Calculated properties

We ran GFN1-xTB (tight binding) on tetragonal TaSi4Ge5 (I-4m2) and found that its calculated bandgap energy is 0.00 eV.
When rhombohedral Zn3InAlO6 (R3m) (uniaxial strain ∥ [0001]: +2%) is calculated with HSE06+D3(BJ), the calculated bandgap energy is 2.99 eV.
We ran GW (G0W0 from PBEsol) on 3R-WS2 (R3m) (-4.5% biaxial strain in the (0001) plane) and found that its calculated bandgap energy is 1.45 eV. Experiment gives unstrained WS2 (3R, R3m) an optical gap of 2.07 eV.
When hexagonal TaNbN2 (P-6m2) (ordering with P-6m2 symmetry, 62% of pairs unlike) is calculated with GGA-PBEsol, the calculated bandgap energy is 0.00 eV.
We ran HSE06 hybrid DFT on orthorhombic Gd3La3Ga2O10 (Fmm2) and found that its calculated bandgap energy is 1.41 eV.
When rhombohedral RbBe2BO3F2 (R32) is calculated with HSE06@PBE, the calculated bandgap energy is 7.66 eV. In the lab, RbBe2BO3F2 (R32) shows an optical gap of 8.18 eV (UV absorption edge).
When MgCdSnGeO6 (R3) (+3% biaxial strain in the (0001) plane) is calculated with GLLB-SC, the calculated bandgap energy is 3.17 eV.
When rhombohedral BaMgSe2 (R-3m) (6 GPa) is calculated with GGA-PBEsol, the calculated bandgap energy is 1.43 eV.
We ran GGA-PBEsol on tetragonal BaEuHf2O6 (P4/mmm) (in the BaEuTi2O6 lattice) and found that its calculated bandgap energy is 0.00 eV.
We ran GFN1-xTB (tight binding) on hexagonal NbWSe4 (P-6m2) (uniaxial strain ∥ [1-100]: -1.5%) (remark: doubtful: it relaxed to a cell whose proportions differ from the given one's by over 8%) and found that its calculated bandgap energy is 0.00 eV.
We ran DFT-LDA on orthorhombic Pd2SnGe (Pmn21) and found that its calculated bandgap energy is 0.00 eV.
We ran GGA-PBE on tetragonal Hf2ZrTiO8 (P-4m2) (+1.6% equibiaxial strain in (001)) and found that its calculated bandgap energy is 2.08 eV.
We ran HSE06@PBE on rock-salt PbSe (Fm-3m) (-2% uniaxial strain along [111]) and found that its calculated bandgap energy is 0.57 eV. In the lab, unstrained PbSe (cubic, Fm-3m) shows a band gap of 0.27 eV (300 K).
We ran HSE06 hybrid DFT on BiSbS3 (C2/m) and found that its calculated bandgap energy is 1.04 eV.
We ran r2SCAN+rVV10 on α-chromium metal (remark: doubtful) and found that its calculated bandgap energy is 0.00 eV. Experimentally, it has a band gap of 0 eV (a metal, no gap).
When tetragonal rutile stannic oxide (uniaxial strain ∥ [001]: -1%) is calculated with PBE0@PBE, the calculated bandgap energy is 3.51 eV. Experiment gives unstrained SnO2 (rutile, P42/mnm) a band gap of 3.7 eV (0 K).
When monoclinic Cd3MgSn2O8 (Pm) (+2% equibiaxial strain in (100)) is calculated with GGA-PBEsol, the calculated bandgap energy is 0.86 eV.
We ran LAK on Ba2LaNbO6 (C2/m) (-0.75% biaxial strain in the (010) plane) and found that its calculated bandgap energy is 3.74 eV.
When Li2SbAsO6 (R3) is calculated with HSE06 hybrid DFT, the calculated bandgap energy is 5.16 eV.
We ran GW (G0W0 from PBE) on tetragonal MgZnO2 (P-4m2) and found that its calculated bandgap energy is 3.59 eV. Experiment gives MgZnO2 (alloy, P63mc) a band gap of 4.5 eV (film).
When monoclinic WMo3O12 (Pm) (+1.5% equibiaxial strain in (001)) is calculated with HSE06@PBE, the calculated bandgap energy is 3.18 eV.
We ran r2SCAN meta-GGA on Nb4NiSi (P4/mcc) and found that its calculated bandgap energy is 0.00 eV. When it is measured, the band gap is 0 eV (a metal, no gap).
When trigonal carbon dioxide (CO2) (P3221) (7.5 GPa) is calculated with HSE06@PBE, the calculated bandgap energy is 8.68 eV.
We ran rVV10 on tetragonal lead monoxide (PbO) (P4/nmm) and found that its calculated bandgap energy is 1.20 eV. When PbO (P4/nmm) is measured, the band gap is 1.92 eV (α-PbO litharge, tetragonal).
We ran GW (G0W0 from PBE) on BaZrO3 (Pm-3m) (on the lattice of BaTiO3) and found that its calculated bandgap energy is 4.97 eV. Experiment gives unstrained BaZrO3 (cubic perovskite, Pm-3m) a band gap of 4.74 eV (UV-visible transmittance).
We ran GGA-PBEsol on CuNi2Sn (Fm-3m) and found that its calculated bandgap energy is 0.00 eV.
We ran r2SCAN meta-GGA on tetragonal BaCaHf2O6 (P4mm) (ordering with P4mm symmetry, 67% of pairs unlike) and found that its calculated bandgap energy is 4.11 eV.
When rhombohedral NaMo6Se8 (R-3) (4 GPa) is calculated with GFN1-xTB (tight binding), the calculated bandgap energy is 0.00 eV.
We ran GGA-PBEsol on trigonal Sn5SiGe6 (P3m1) (+2% equibiaxial strain in (11-20)) and found that its calculated bandgap energy is 0.00 eV.
When wurtzite aluminum antimonide (+0.5% equibiaxial strain in (0001)) is calculated with HSE06@PBE, the calculated bandgap energy is 1.42 eV. In experiments on unstrained AlSb (phase not stated), the band gap is 1.65 eV (77 K, indirect).
We ran revPBE+SOC on cubic SrCd4La (F-43m) and found that its calculated bandgap energy is 0.00 eV.
When rhombohedral Na2BiSbO6 (R3) is calculated with DFT-LDA, the calculated bandgap energy is 0.73 eV.